cubic Sc-Zr-Ru-Pt compound ScZrRuPt [F-43m, #216], (001)-plane biaxial strain: +2% / HSE06 / calculated energy band gap: 0.0 eV
hexagonal tantalum vanadium nitride (Ta₂VN₃) [P-62c, #190] / HSE06 / calculated energy band gap: 0.0 eV
Ga2O3 [Pbcn], +2% biaxial strain in the (100) plane / TASK / calculated energy band gap: 4.0 eV [measured: unstrained Ga2O3 (phase not stated): band gap = 4.6 eV (probably optical gap)]
rhombohedral ordered In₀.₄Al₀.₆N [R3m, #160], under 15 GPa / DSH+SOC / calculated energy band gap: 2.7 eV
trigonal ordered In₀.₇₅Al₀.₂₅P [P3m1, #156] / LDA / calculated energy band gap: 1.1 eV [measured: In0.75Al0.25P (alloy, P63mc): band gap = 2.05 eV (nanostructure, 300 K, cathodoluminescence)]
rhombohedral yttrium tin selenide (Y₂SnSe) [R-3m, #166] / optB88-vdW / calculated energy band gap: 0.0 eV
triclinic Ca₂Ge₂HfO₁₀Zr [P-1, #2] / HLE17 (remark: doubtful: the cells may differ in a second way, such as a distortion that only some of them made, so their differences needn't come from the stated change) / calculated energy band gap: 4.5 eV
wurtz-stannite CZSiS, uniaxial strain ε = +1.5% along [001] / RS-DDH / calculated energy band gap: 2.6 eV [measured: unstrained Cu2ZnSiS4 (orthorhombic wurtz-stannite, Pmn21): optical gap = 3.25 eV (optical band edge)]
monoclinic Al₂SSe₂ [C2/m, #12] / HSE06 / calculated energy band gap: 1.9 eV
monoclinic Sc₆SiSn₂Te₃ [C2/m, #12] / HSEsol+SOC / calculated energy band gap: 0.0 eV
Ga2B2N2SbAs [Cm] / HSE06 / calculated energy band gap: 0.0 eV
tetragonal indium aluminum nitride (In₂AlN₃) [I-4m2, #119], (001)-plane biaxial strain: +0.75% / WC / calculated energy band gap: 0.6 eV
scheelite-type strontium molybdate(VI) / HSE06 / calculated energy band gap: 5.2 eV
tetragonal cadmium nickel tin selenide (CdNiSnSe₄) [I-4, #82], lattice parameters set to CdZnSnSe₄ values / HSE06 (remark: doubtful: the run may have ended in a false, metastable or unconverged electronic or spin state) / calculated energy band gap: 0.0 eV
rhombohedral S₂Se₄Zr₃ [R3, #146], uniaxial strain ε = -2% along [0001] / r2SCAN+rVV10 / calculated energy band gap: 0.7 eV
Mg2PbS3 [P-3m1], +2% biaxial strain in the (0001) plane, other dimensions held / rMGGAC / calculated energy band gap: 1.9 eV
tetragonal scandium zirconium niobium silicide (ScZr₄NbSi₄) [P4/m, #83] / PBEsol / calculated energy band gap: 0.0 eV
tetragonal lithium lanthanum aluminum oxide (Li₂LaAlO₄) [I-42m, #121], (110) in-plane biaxial strain of +2.4%, no out-of-plane cell relaxation / HSE06 / calculated energy band gap: 6.4 eV
V3W5 [P4/mmm], on the lattice of Ta3W5 / r²SCAN / calculated energy band gap: 0.0 eV
AuPd2Sn2Sb [R-3m], on the lattice of AuIn2Sn2Sb / HSEsol / calculated energy band gap: 0.0 eV
trigonal Sc-Pd-Al compound Sc₂PdAl₆ [P-3m1, #164], lattice parameters set to Y₂PdAl₆ values / HISS / calculated energy band gap: 0.0 eV
LaRuC2 [Cmcm] / WC / calculated energy band gap: 0.0 eV
tetragonal AsNbSi [P4/nmm, #129], lattice parameters set to NbSiSb values / HSE06 / calculated energy band gap: 0.0 eV [measured: unstrained AsNbSi (PbFCl type, P4/nmm): band gap = 0 eV (a metal, no gap)]
orthorhombic copper metagermanate [Pmma, #51] / r2SCAN+D3(BJ) (remark: not the ground state) / calculated energy band gap: 1.0 eV [measured: band gap = 3.5 eV (orthorhombic chain germanate, optical absorption)]
orthorhombic molybdenum tungsten nitride (MoW₂N₆) [C222, #21] / HSE06 / calculated energy band gap: 1.3 eV
InGaSe2 [P3m1], at 2 GPa / LDA / calculated energy band gap: 0.2 eV
TiAg3 [P63/mmc], -2% biaxial strain in the (0001) plane / HSE06 / calculated energy band gap: 0.0 eV
tetragonal sodium zinc gallium oxide (NaZn₂GaO₄) [I-42m, #121], (110)-plane biaxial strain: -1% / mTASK / calculated energy band gap: 3.4 eV
trigonal lanthanum lutetium oxide (La₃LuO₆) [P3m1, #156], under 5 GPa / HSE06 / calculated energy band gap: 5.4 eV
SrCO3 [C2/m] / DD-r2SCANH / calculated energy band gap: 8.3 eV
ZnTe [F-43m], +1.5% shear strain between [001] and [110] / DD-r2SCANH / calculated energy band gap: 2.4 eV [measured: unstrained ZnTe (cubic, F-43m): band gap = 2.26 eV (300 K)]
tetragonal magnesium gold gallium sulfide (Mg₂AuGaS₄) [I-42m, #121] / HSE06 / calculated energy band gap: 2.5 eV